Computed values

marcasite-type RuSb2 [Pnnm], neutral Ru vacancy, 24-atom cell, Sb-rich by DFT (r2SCAN) => defect formation energy 1.29 eV
rhombohedral LaScYSbO6 [R3, no. 146] by DFT (PBE) => enthalpy of formation -2.85 eV per atom
tetragonal ordered Hf0.5Zr0.5O2 [P-4m2, no. 115], point defect Y(Hf), 25% Y by r²SCAN+D3(BJ) => theoretical largest energy gap near the Fermi level 4.707 eV, theoretical energy of the lowest unoccupied state relative to the highest occupied state 0.000 eV
C11b molybdenum digermanide (1 1 0), 7.1 Å film by PET-OMAD-S (machine-learned potential) => surface energy 1.66 J m⁻²
tetragonal palladium tetrafluoride (1 1 0) [I4_1md, no. 109], 9.3 Å film by hybrid DFT (HSE06) => theoretical VBM–CBM gap 1.50 eV
ScInZr2N4 [R3m], neutral Zr vacancy (site 2 of 2), 32-atom cell, from the pure elements by DFT (PBEsol) => defect formation energy 3.87 eV
h-zirconium ruthenium phosphide (10-10), 11.1 Å film by DFT (PBEsol) => surface energy 2.58 J m⁻²
orthorhombic CaZn2Si2 (1 0 0) [Imm2, no. 44], 8.2 Å film by PBE+D3(BJ) => density of states within about 0.2 eV of the Fermi energy 0.352 states/eV per atom
MoW3Te8 [Pm], neutral Te vacancy (site 3 of 8), 24-atom cell, from the pure elements by PBE+D3(BJ) => defect formation energy 3.08 eV
NaSi2N3 [Cmc21], (110) surface, 14.3 Å film by DFT (PBEsol) => IP 4.46 eV
rhombohedral ordered Cd0.5Zn0.5Se (11-20) [R3m, no. 160], 8.4 Å film by DFT (PBE) => surface energy 0.25 J m⁻²
hexagonal ordered W0.8Mo0.2N [P-6m2, no. 187], point defect Vac(N)[0] (site 3 of 3), 40-atom cell by DFT (PBEsol) => density of states within about 0.4 eV of the Fermi energy 0.477 states/eV per atom
orthorhombic SrCaGe [Pnma, no. 62] by HSE06@PBE => theoretical lowest direct bandgap 0.880 eV
cubic AgCuNiSn (1 1 0) [F-43m, no. 216], 4.4 Å film by DFT (r2SCAN) => density of states within about 0.2 eV of the Fermi energy 0.577 states/eV per atom
orthorhombic Ge2N2O [Cmc2_1, no. 36] by DFT (PBE) => volume 14.3 Å^3/atom; vs measured: volume 13.68 Å³/atom (diffraction)
tetragonal CuZn2GaS4 [I-42m, no. 121], point defect Sn(Ga), 1 in 4 by WC (remark: doubtful: it includes the strain energy of another functional's geometry) => ΔE_sub 1.82 eV
rhombohedral Ba2PCl (11-20) [R-3m, no. 166], 9.2 Å film by SCAN (remark: doubtful: it includes the strain energy of another functional's geometry) => surface energy 0.63 J m⁻²
rock salt tin antimonide [Fm-3m, no. 225] by revPBE => density of states within about 0.4 eV of the Fermi energy 0.440 states/eV per atom
In2Te5 [I4/m], (100) surface, 12.0 Å film by DFT (r2SCAN) => conduction band minimum below the vacuum level 4.39 eV
LaNiSi [I41md], (110) surface, 7.3 Å film by DFT (PBEsol) (remark: doubtful: it includes the strain energy of another functional's geometry) => surface energy 1.33 J m⁻²
SnGeTe2 [Cm] by HSE06@PBE (remark: doubtful: the step to a band edge, which was taken from another method's bands, may not hold here) => theoretical VBM–CBM gap 0.38 eV
orthorhombic TiNbB2 [Amm2, no. 38] by DFT (r2SCAN) => volume 11.0 Å^3/atom
Ca3ZnF8 [Pm-3m] by DFT (r2SCAN) => enthalpy of formation -3.77 eV per atom
half-Heusler ScNiSb (1 1 0) [F-43m, no. 216], 6.4 Å film by DFT (PBEsol) => surface energy 1.60 J m⁻²
monoclinic ordered PbS0.5Se0.25Te0.25 [P2/m, no. 10], point defect Vac(Pb)[0] (next to 3 S, 1 Se and 2 Te), 32-atom cell, from the pure elements by PW91 (remark: doubtful: it includes the strain energy of another functional's geometry) => defect formation energy 2.11 eV
trigonal GaAl5P6 [P3m1, no. 156], point defect Vac(Al)[0] (site 5 of 5), 36-atom cell, from the pure elements by PBE+D3 (remark: doubtful: it includes the strain energy of another functional's geometry) => defect formation energy 5.11 eV
cubic Cr2CoAl (1 1 0) [F-43m, no. 216], 8.1 Å film by DFT (PBEsol) (remark: doubtful: it includes the strain energy of another functional's geometry) => surface energy 2.72 J m⁻²
orthorhombic Sn2Si [Imma, no. 74], point defect Al(Sn) (next to 4 Sn), 1 in 20 by DFT (PBEsol) (remark: doubtful: it includes the strain energy of another functional's geometry) => ΔE_sub 0.24 eV
Al4In2TeSe3S2, isolated sheet by r²SCAN+D4 (remark: doubtful: the cell and its end members may not have kept one structure) => alloy formation energy referenced to the corresponding In6TeSe3S2 and Al6TeSe3S2 sheets -19.08 meV per atom
InGa2Al2AsSb4 [C2] by PET-OMAD-S (machine-learned potential) => volume 28.6 Å^3/atom
Sn2Ge2Se3Te [Pm], sheet, 1 layer by PBE0@PBE (remark: doubtful) => IP 4.58 eV
M'-LuTaO4 [P2/c], (010) surface, 16.2 Å film by DFT (PBEsol) => IP 7.72 eV